dilead silicate in C2, No. 5 / r2SCAN, harmonic / r2SCAN wavenumber of the lowest Γ-point optical phonon (negative when imaginary) 32 1/cm / highest Γ-point phonon frequency without LO-TO splitting (r2SCAN) 926 1/cm / lowest phonon frequency at cell-doubling wave vectors from r2SCAN (negative values denote imaginary modes) -13 1/cm / r2SCAN imaginary soft-mode frequency (most negative value, 0 if none) -13 1/cm / highest frequency in the r²SCAN phonon dispersion 981 1/cm
KTaTe2 in R3m, element: Te / r2SCAN+rVV10, harmonic / r2SCAN wavenumber of the lowest Γ-point optical phonon (negative when imaginary) 96 1/cm / highest Γ-point phonon frequency without LO-TO splitting (r2SCAN) 217 1/cm / lowest phonon frequency at cell-doubling wave vectors from r2SCAN (negative values denote imaginary modes) 28 1/cm / r2SCAN imaginary soft-mode frequency (most negative value, 0 if none) 0 1/cm / highest frequency in the r²SCAN phonon dispersion 219 1/cm / average phonon frequency ⟨ω⟩ calculated with r2SCAN 129 1/cm
LaBi2O3 in P-3m1 / r2SCAN+rVV10, harmonic / r2SCAN wavenumber of the lowest Γ-point optical phonon (negative when imaginary) 18 1/cm / highest Γ-point phonon frequency without LO-TO splitting (r2SCAN) 693 1/cm / lowest phonon frequency at cell-doubling wave vectors from r2SCAN (negative values denote imaginary modes) 11 1/cm / ω of the most imaginary phonon mode (vdW-corrected r2SCAN, negative, 0 if absent) 0 1/cm / highest frequency in the r²SCAN phonon dispersion 693 1/cm / average phonon frequency ⟨ω⟩ calculated with r2SCAN 221 1/cm
YMgPt2 in Fm-3m, No. 225 / r2SCAN, harmonic / r2SCAN wavenumber of the lowest Γ-point optical phonon (negative when imaginary) 66 1/cm / highest Γ-point phonon frequency without LO-TO splitting (r2SCAN) 240 1/cm / lowest phonon frequency at cell-doubling wave vectors from r2SCAN (negative values denote imaginary modes) 26 1/cm / r2SCAN imaginary soft-mode frequency (most negative value, 0 if none) -15 1/cm / highest frequency in the r²SCAN phonon dispersion 261 1/cm
K2LiCuF6 in Fm-3m, No. 225 / harmonic phonons (r2SCAN, with PBEsol's Born charges) / r2SCAN wavenumber of the lowest Γ-point optical phonon (negative when imaginary) 107 1/cm / highest Γ-point phonon frequency without LO-TO splitting (r2SCAN) 509 1/cm / lowest phonon frequency at cell-doubling wave vectors from r2SCAN (negative values denote imaginary modes) 79 1/cm / r2SCAN imaginary soft-mode frequency (most negative value, 0 if none) 0 1/cm / highest frequency in the r²SCAN phonon dispersion 539 1/cm / average phonon frequency ⟨ω⟩ calculated with r2SCAN 252 1/cm
willemite-II trisilicon tetranitride / r2SCAN, harmonic / r2SCAN wavenumber of the lowest Γ-point optical phonon (negative when imaginary) 291 1/cm / highest Γ-point phonon frequency without LO-TO splitting (r2SCAN) 943 1/cm / lowest phonon frequency at cell-doubling wave vectors from r2SCAN (negative values denote imaginary modes) 185 1/cm / r2SCAN imaginary soft-mode frequency (most negative value, 0 if none) 0 1/cm / highest frequency in the r²SCAN phonon dispersion 1102 1/cm / average phonon frequency ⟨ω⟩ calculated with r2SCAN 622 1/cm; vs lab value: Si3N4 (beta, P63/m): highest zone-centre phonon = 1045 cm⁻¹ (ceramic, 300 K, micro-Raman)
Cs2Na2BaSb2 in R-3m, element: Ba / r2SCAN+rVV10, harmonic / r2SCAN wavenumber of the lowest Γ-point optical phonon (negative when imaginary) 48 1/cm / highest Γ-point phonon frequency without LO-TO splitting (r2SCAN) 172 1/cm / lowest phonon frequency at cell-doubling wave vectors from r2SCAN (negative values denote imaginary modes) 23 1/cm / r2SCAN imaginary soft-mode frequency (most negative value, 0 if none) 0 1/cm / highest frequency in the r²SCAN phonon dispersion 183 1/cm / average phonon frequency ⟨ω⟩ calculated with r2SCAN 88 1/cm
NaCuSe in P4/nmm, No. 129, element: Cu / r2SCAN, harmonic / r2SCAN wavenumber of the lowest Γ-point optical phonon (negative when imaginary) 39 1/cm / highest Γ-point phonon frequency without LO-TO splitting (r2SCAN) 186 1/cm / lowest phonon frequency at cell-doubling wave vectors from r2SCAN (negative values denote imaginary modes) 20 1/cm / r2SCAN imaginary soft-mode frequency (most negative value, 0 if none) 0 1/cm / highest frequency in the r²SCAN phonon dispersion 210 1/cm / average phonon frequency ⟨ω⟩ calculated with r2SCAN 125 1/cm
PbPo in Fm-3m / r2SCAN+rVV10, harmonic / r2SCAN wavenumber of the lowest Γ-point optical phonon (negative when imaginary) 18 1/cm / highest Γ-point phonon frequency without LO-TO splitting (r2SCAN) 18 1/cm / lowest phonon frequency at cell-doubling wave vectors from r2SCAN (negative values denote imaginary modes) 15 1/cm / r2SCAN imaginary soft-mode frequency (most negative value, 0 if none) 0 1/cm / highest frequency in the r²SCAN phonon dispersion 99 1/cm / average phonon frequency ⟨ω⟩ calculated with r2SCAN 57 1/cm
HoHg in Pm-3m, No. 221 / r2SCAN, harmonic / r2SCAN wavenumber of the lowest Γ-point optical phonon (negative when imaginary) 81 1/cm / highest Γ-point phonon frequency without LO-TO splitting (r2SCAN) 81 1/cm / lowest phonon frequency at cell-doubling wave vectors from r2SCAN (negative values denote imaginary modes) 31 1/cm / r2SCAN imaginary soft-mode frequency (most negative value, 0 if none) 0 1/cm / highest frequency in the r²SCAN phonon dispersion 118 1/cm / average phonon frequency ⟨ω⟩ calculated with r2SCAN 69 1/cm
RuRhSb2 in Pmn2_1, No. 31, element: Sb / r2SCAN+rVV10, harmonic / r2SCAN wavenumber of the lowest Γ-point optical phonon (negative when imaginary) 86 1/cm / highest Γ-point phonon frequency without LO-TO splitting (r2SCAN) 244 1/cm / lowest phonon frequency at cell-doubling wave vectors from r2SCAN (negative values denote imaginary modes) 63 1/cm / r2SCAN imaginary soft-mode frequency (most negative value, 0 if none) 0 1/cm / highest frequency in the r²SCAN phonon dispersion 251 1/cm / average phonon frequency ⟨ω⟩ calculated with r2SCAN 160 1/cm
lithium zinc orthophosphate in Pnma, No. 62 / r2SCAN, harmonic / r2SCAN wavenumber of the lowest Γ-point optical phonon (negative when imaginary) 61 1/cm / highest Γ-point phonon frequency without LO-TO splitting (r2SCAN) 1132 1/cm / lowest phonon frequency at cell-doubling wave vectors from r2SCAN (negative values denote imaginary modes) 44 1/cm / r2SCAN imaginary soft-mode frequency (most negative value, 0 if none) 0 1/cm / highest frequency in the r²SCAN phonon dispersion 1169 1/cm / average phonon frequency ⟨ω⟩ calculated with r2SCAN 454 1/cm
Hf2CoCuSn2 in I-42d, element: Sn / r2SCAN, harmonic / r2SCAN wavenumber of the lowest Γ-point optical phonon (negative when imaginary) 84 1/cm / highest Γ-point phonon frequency without LO-TO splitting (r2SCAN) 238 1/cm / lowest phonon frequency at cell-doubling wave vectors from r2SCAN (negative values denote imaginary modes) 65 1/cm / r2SCAN imaginary soft-mode frequency (most negative value, 0 if none) 0 1/cm / highest frequency in the r²SCAN phonon dispersion 260 1/cm / average phonon frequency ⟨ω⟩ calculated with r2SCAN 160 1/cm
zinc hexafluorostannate in R-3, No. 148 / r2SCAN, harmonic / r2SCAN wavenumber of the lowest Γ-point optical phonon (negative when imaginary) 122 1/cm / highest Γ-point phonon frequency without LO-TO splitting (r2SCAN) 617 1/cm / lowest phonon frequency at cell-doubling wave vectors from r2SCAN (negative values denote imaginary modes) 55 1/cm / r2SCAN imaginary soft-mode frequency (most negative value, 0 if none) 0 1/cm / highest frequency in the r²SCAN phonon dispersion 644 1/cm / average phonon frequency ⟨ω⟩ calculated with r2SCAN 280 1/cm
Na2TaSbO6 in P2_1/c, No. 14, element: Sb / r2SCAN, harmonic / r2SCAN wavenumber of the lowest Γ-point optical phonon (negative when imaginary) 94 1/cm / highest Γ-point phonon frequency without LO-TO splitting (r2SCAN) 900 1/cm / lowest phonon frequency at cell-doubling wave vectors from r2SCAN (negative values denote imaginary modes) 70 1/cm / r2SCAN imaginary soft-mode frequency (most negative value, 0 if none) 0 1/cm / highest frequency in the r²SCAN phonon dispersion 903 1/cm / average phonon frequency ⟨ω⟩ calculated with r2SCAN 347 1/cm
caesium hexafluorozirconate in P-3m1, No. 164 / r2SCAN, harmonic / r2SCAN wavenumber of the lowest Γ-point optical phonon (negative when imaginary) 57 1/cm / highest Γ-point phonon frequency without LO-TO splitting (r2SCAN) 568 1/cm / lowest phonon frequency at cell-doubling wave vectors from r2SCAN (negative values denote imaginary modes) 41 1/cm / r2SCAN imaginary soft-mode frequency (most negative value, 0 if none) 0 1/cm / highest frequency in the r²SCAN phonon dispersion 569 1/cm / average phonon frequency ⟨ω⟩ calculated with r2SCAN 204 1/cm
chalcopyrite zinc germanium diphosphide in I-42d, No. 122, element: Ge / r2SCAN+rVV10, harmonic / r2SCAN wavenumber of the lowest Γ-point optical phonon (negative when imaginary) 100 1/cm / highest Γ-point phonon frequency without LO-TO splitting (r2SCAN) 398 1/cm / lowest phonon frequency at cell-doubling wave vectors from r2SCAN (negative values denote imaginary modes) 79 1/cm / r2SCAN imaginary soft-mode frequency (most negative value, 0 if none) 0 1/cm / highest frequency in the r²SCAN phonon dispersion 405 1/cm / average phonon frequency ⟨ω⟩ calculated with r2SCAN 248 1/cm; vs lab value: highest zone-centre phonon = 399 cm⁻¹ (optical phonon spectroscopy)
Rh4SnB2 in I4/mcm, No. 140, element: Sn / r2SCAN, harmonic / r2SCAN wavenumber of the lowest Γ-point optical phonon (negative when imaginary) 74 1/cm / highest Γ-point phonon frequency without LO-TO splitting (r2SCAN) 782 1/cm / lowest phonon frequency at cell-doubling wave vectors from r2SCAN (negative values denote imaginary modes) 55 1/cm / r2SCAN imaginary soft-mode frequency (most negative value, 0 if none) 0 1/cm / highest frequency in the r²SCAN phonon dispersion 782 1/cm / average phonon frequency ⟨ω⟩ calculated with r2SCAN 259 1/cm
CuBO2 in I-42d, No. 122 / r2SCAN, harmonic / r2SCAN wavenumber of the lowest Γ-point optical phonon (negative when imaginary) 108 1/cm / highest Γ-point phonon frequency without LO-TO splitting (r2SCAN) 940 1/cm / lowest phonon frequency at cell-doubling wave vectors from r2SCAN (negative values denote imaginary modes) 84 1/cm / r2SCAN imaginary soft-mode frequency (most negative value, 0 if none) 0 1/cm / highest frequency in the r²SCAN phonon dispersion 1062 1/cm / average phonon frequency ⟨ω⟩ calculated with r2SCAN 497 1/cm
BeGeF6 in R-3, No. 148 / r2SCAN, harmonic / r2SCAN wavenumber of the lowest Γ-point optical phonon (negative when imaginary) 154 1/cm / highest Γ-point phonon frequency without LO-TO splitting (r2SCAN) 694 1/cm / lowest phonon frequency at cell-doubling wave vectors from r2SCAN (negative values denote imaginary modes) 114 1/cm / r2SCAN imaginary soft-mode frequency (most negative value, 0 if none) 0 1/cm / highest frequency in the r²SCAN phonon dispersion 728 1/cm / average phonon frequency ⟨ω⟩ calculated with r2SCAN 360 1/cm
K6HgTeSe3 in P6_3mc, No. 186, element: K / r2SCAN+rVV10, harmonic / r2SCAN wavenumber of the lowest Γ-point optical phonon (negative when imaginary) 40 1/cm / highest Γ-point phonon frequency without LO-TO splitting (r2SCAN) 166 1/cm / lowest phonon frequency at cell-doubling wave vectors from r2SCAN (negative values denote imaginary modes) 23 1/cm / r2SCAN imaginary soft-mode frequency (most negative value, 0 if none) 0 1/cm / highest frequency in the r²SCAN phonon dispersion 185 1/cm / average phonon frequency ⟨ω⟩ calculated with r2SCAN 101 1/cm